- Ti3AlB3Sb (#187): r2SCAN formation energy per atom -0.7 eV per atom
- EuZnIn12Se7S7 (P1): r²SCAN+rVV10 (remark: the magnetic order is undecided) largest site-resolved magnetic moment 6.84 μB, net magnetization 0.10 T, energy change from FM to the most stable non-FM ordering 0.0 meV per magnetic atom
- Ba4Sr5B6N12 (#215): an estimate of Ce³⁺'s light (r²SCAN+U ΔSCF and a learned potential's force constants, scaled to measurement) predicted energy of the 5d–4f luminescence of Ce³⁺ 2.28 eV
- Ni3Ga2Al2 (110) surface (#139), spin polarisation off: r2SCAN surface energy per unit area 1.2 J m-2